Calculated properties

When monoclinic Cd₂SSe₄Zn₃(100) (C2) (9.1 Å thick) is calculated with r²SCAN, the electron affinity (EA) is 4.24 eV. When Ag substituting for In in Sc2Pd4ZnIn (R-3m) (1 in 4) is calculated with r²SCAN+SOC, the average DOS within approximately ±0.4 eV of the Fermi level is 0.528 states/eV per atom. When monoclinic Sb₂SeTe₂ (C2/m) is calculated with HSE06+D3, the average volume per atom is 30.4 Å^3/atom. In experiments on Sb2SeTe2 (R-3m), the volume is 30.32 Å³/atom (302 K, diffraction). We ran HISS on Hg substituting for Ag in Sr4PtAg (P4/mmm) (1 in 4) and found that its average DOS within approximately ±0.4 eV of the Fermi level is 0.557 states/eV per atom. When the (100) surface of CsCo2P2 (I4/mmm) (12.7 Å film) is calculated with GGA-PBEsol, the net spin moment is 0.09 Bohr magnetons per atom. We ran r²SCAN on a neutral vacant Sc site (Va_Sc) in tetragonal InN₂Sc (P4̄m2) (pure-element reservoirs, 32-atom supercell) and found that its formation enthalpy is 10.16 eV. When a neutral vacant S site (Va_S) (site 3 of 5) in rhombohedral Cd₄S₅Te₂Zn₃ (R3m) (pure-element reservoirs, 42-atom supercell) is calculated with SOGGA (remark: doubtful: it includes the strain energy of another functional's geometry), the formation enthalpy is 2.74 eV. We ran r²SCAN on orthorhombic AlAs₃B₃N (Amm2) and found that its Voigt–Reuss–Hill shear modulus is 113.3 GPa, its Hill Young's modulus EH is 268.1 GPa, its Poisson's ratio νH in the Hill approximation is 0.183, its speed of sound (longitudinal, polycrystalline) is 7.902 km/s, its isotropic aggregate VS is 4.922 km/s and its θD from the mean sound velocity is 682.7 K. We ran SevenNet-l3i5 (machine-learned potential) on tetragonal Al₃Co₂Nb (P4/mmm) and found that its average volume per atom is 13.1 Å^3/atom. When a neutral vacant O site (Va_O) (site 3 of 5) in triclinic Fe₉O₁₀ (P1̄) (in the iron-rich limit, using a cell of 38 atoms) is calculated with r²SCAN+rVV10 (remark: not the ground state; doubtful: it includes the strain energy of another functional's geometry), the formation enthalpy is 0.81 eV. We ran HISS on a Ti substitutional on Y (Ti_Y) in tetragonal Ag₂Si₂Y (I4/mmm) (substitution level 1/5) (remark: doubtful) and found that its total magnetization of the cell is 1.228 Bohr magnetons. We ran HSE on a Cl substitutional on Se (Cl_Se) in tetragonal Ag₂BeGeSe₄ (I4̄) (substitution level 1/16) and found that its calculated widest band gap in the vicinity of the Fermi level is 0.895 eV, its calculated HOMO-LUMO gap is 0.895 eV, its total magnetization of the cell is 1 Bohr magnetons and its largest atomic spin magnetic moment is 0.237 Bohr magnetons.